compound	symmetry	method	remark	energy of formation [eV/atom]	observed
C₃TiZr₂	#164	GGA-PBEsol	-	-0.88	-
Ta2TiCN2	P-6m2	WC	-	-1.04	-
ScLiGe	P63mc	r²SCAN	-	-0.73	-
Zr2NbCN2	I4mm	SevenNet-l3i5 (machine-learned potential)	-	-1.23	-
Al₆NbW	#65	PET-OMat-S (machine-learned potential)	-	-0.28	-
AgPd₂Sn	#187	GGA-PBEsol	-	-0.16	-
C15 CaPt₂	-	GGA-PBEsol	-	-0.92	-
C₄Nb₃Ti	#221	GGA-PBEsol	-	-0.73	-
AlAuSc	#186	revPBE	-	-0.74	-
calcite-type CCdO₃	-	SevenNet-0+D3(BJ) (machine-learned potential)	-	-1.43	formation enthalpy = -750.6 kJ/mol (otavite, 298 K)
MgCu2-type Al₂Ca	-	DFT-LDA	-	-0.38	formation enthalpy = -100 kJ/mol
NTiW	#31	PET-OMat-S (machine-learned potential)	-	-0.86	-
Ag₃Fe	#221	GGA-PBEsol	not the ground state	0.39	-
Zn2SSe	P-6m2	r²SCAN	-	-0.56	-
B₃NP₂	#44	PET-OMat-S (machine-learned potential)	-	-0.38	-
Al₂CuRh	#123	DFT-LDA	doubtful: it includes the strain energy of another functional's geometry	-0.65	-
PtSiZr	#216	revTPSS	-	-0.99	-
GePdPt	#119	r²SCAN	-	-0.46	-
Ag₂InTi	#225	DFT-LDA	-	-0.08	-
TaN	P63mc	r²SCAN	-	-0.90	TaN (phase not stated): formation enthalpy = -252.4 kJ/mol (298 K)
C₄Ta₃Ti	#221	GGA-PBEsol	-	-0.78	-
Pt₂Si₃	#164	GGA-PBEsol	-	-0.39	-
InN₂Sc	#129	SCAN	doubtful: it includes the strain energy of another functional's geometry	-1.05	-
CHfNZr	#123	r²SCAN	-	-1.56	-
SiSr	#63	r²SCAN	-	-0.55	formation enthalpy = -103.4 kJ/mol (powder, 298 K, Knudsen effusion mass spectrometry and weight loss)
PbS₂Zn	#115	GGA-PBEsol	-	-0.47	-
A15 GaMo₃	-	MACE-MPA-0 (machine-learned potential)	-	-0.17	formation enthalpy = -66.4 kJ/mol (powder, high-temperature direct synthesis calorimetry)
Cd₂MgSe₃	#156	PET-OMAD-S (machine-learned potential)	-	-0.78	-
Mo₂TaTi	#10	optB88-vdW	-	-0.10	-
Al3PAs2	P3m1	PET-OMat-S+D3(BJ) (machine-learned potential)	-	-0.46	-
CHfRuW	#187	r²SCAN	-	-0.31	-
CNbSi	#129	GGA-PBEsol	-	-0.16	-